In2O3: In2O3 with 2 Sn added and 3 In removed, in charge state −1, structure 9ad3a2 by PBEsol -> energy difference ΔE with respect to the starting configuration 2.01 eV
calcium magnesium silicide (Pnma) by DFT (r2SCAN) -> V/N 22.7 A^3/atom; vs experiment: volume 22.93 Å³/atom (296 K, diffraction)
Be-doped GaSb (10^19.18 cm⁻³) grown at 400 °C with an anion share of 0.65 by HSE (33% exact exchange) defect energies in mass action -> log₁₀(p/cm⁻³) 19.18, log₁₀ of the charge carried by compensating defects in e per cm³ 12.08, supersaturation Δμ -0.101 eV
Al$_{3}$GaO$_{6}$ (R3) by hybrid DFT (HSE06) -> computed direct gap E$_{g}$^dir 6.90 eV; vs experiment: Al3GaO6 (alloy, R-3c): band gap 7.88 eV (film, XPS energy-loss onset)